vdW-DF3-opt2 run on Ir2S3 [Pbcn] finished: formation energy per atom = -0.45 eV per atom; vs lab value: formation enthalpy -234 kJ/mol
BEEF-vdW run on rock salt europium(II) telluride [Fm-3m] (remark: without LO-TO splitting) finished: highest Γ-point phonon frequency = 98 1/cm; vs lab value: EuTe (Fm-3m): highest zone-centre phonon 110 cm⁻¹ (at 5 K, by far-infrared transmission, on a film)
revTPSS run on CdI2-type vanadium dichloride [P-3m1] (remark: it relaxed far from the starting structure) finished: formation energy per atom = -1.27 eV per atom; vs lab value: formation enthalpy -452 kJ/mol (298 K)
HSE06+D3 run on MgCr2O4 [Fd-3m] (remark: in its own antiferromagnetic order) finished: net magnetization = 0.00 Bohr magnetons per atom
B3LYP run on rock salt cadmium(II) oxide finished: calculated bandgap energy = 1.17 eV; vs lab value: optical gap 2.29 eV (polycrystal, direct, Burstein-shifted, electron concentration 0.9 to 1.6e20 cm-3, photocurrent quantum yield spectra)
PBEsol run on NiTa2O6 (nickel tantalate) [P4_2/mnm] finished: speed of sound for longitudinal waves = 6.11 km s⁻¹, transverse acoustic velocity = 3.21 km s⁻¹, TD = 468 K
AM05 run on NiCr2O4 [Fd-3m] finished: lattice parameter a = 8.189 Å; vs lab value: a = 8.32 Å (H1_1 (spinel type), diffraction)
HSE06+D3 run on FeSi-type chromium monosilicide finished: formation energy per atom = -0.14 eV per atom; vs lab value: formation enthalpy -15 kcal/mol (298 K)
vdW-DF2 run on wurtzite beryllia [P6_3mc] finished: shear modulus (isotropic average) = 159 GPa, E (polycrystalline average) = 380 GPa, ν_iso = 0.190, C11 = 434 GPa, C12 = 108 GPa, C13 = 73.2 GPa; vs lab value: shear modulus 145 GPa (ceramic, sample density 2.84 g/cm3, not fully dense), Young's modulus 310 GPa (ceramic, 98% BeO), Poisson's ratio 0.26 (ceramic), C11 460.6 GPa (single crystal, 300 K), C12 126.5 GPa (wurtzite, single crystal, 298 K, adiabatic), C13 88.5 GPa (hexagonal)
vdW-DF3-opt2 run on GdPt [Pnma] finished: formation energy per atom = -1.24 eV per atom; vs lab value: formation enthalpy -218.6 kJ/mol (powder, direct synthesis calorimetry)
OFR2 run on 2-MnP4 [P-1] finished: net magnetization = 0.00 Bohr magnetons per atom
PBE run on NbI5 (niobium pentaiodide) [P-1] finished: calculated bandgap energy = 0.97 eV; vs lab value: NbI5 (phase not stated): band gap 1.0 eV
RPBE run on NaAlGe [P4/nmm] finished: speed of sound for longitudinal waves = 4.45 km s⁻¹, transverse acoustic velocity = 2.53 km s⁻¹, TD = 296 K
B3LYP run on α-tin monoselenide [Pnma] finished: calculated bandgap energy = 2.26 eV; vs lab value: band gap 0.88 eV (polycrystal, 95% dense, UV-Vis-NIR reflectance)
HSEsol run on RbAg2SbS4 [P3_221] finished: formation energy per atom = -0.47 eV per atom
rVV10 run on zinc-blende GaAs [F-43m] finished: lattice parameter a = 5.783 Å; vs lab value: a = 5.653 Å (zincblende, 300 K)
PBEsol run on NiNb2O6 (nickel niobate) [Pbcn] finished: spin moment of nickel = 1.49 μ_B
HSE06+D3 run on Ru2VGe [Fm-3m] finished: lattice parameter a = 5.894 Å
r2SCAN0 run on kotoite-type magnesium orthoborate finished: calculated smallest valence-to-conduction band separation at the same k-point = 9.04 eV
rev-vdW-DF2 run on cubic barium tin oxide [Pm-3m] finished: lattice parameter a = 4.147 Å; vs lab value: a = 4.116 Å (cubic perovskite)
revPBE run on Nb4AlC3 MAX phase finished: C33 = 338 GPa, C44 = 155 GPa, C66 = 149 GPa
rev-vdW-DF2 run on Eu2O2(SO4) (europium oxysulfate) [C2/c] finished: formation energy per atom = -2.51 eV per atom
revPBE+D3 run on tetragonal cerium dicarbide finished: lattice parameter a = 3.720 Å, unit-cell parameter c = 6.260 Å; vs lab value: a = 3.88, c = 6.46 Å (CaC2 type)
revPBE+D3 run on Pb2(VO)3(SeO3)5 [Pnma] (remark: D3 may have made this false) finished: volume = 14.8 A^3/atom; vs lab value: volume 14.74 Å³/atom (293 K, diffraction)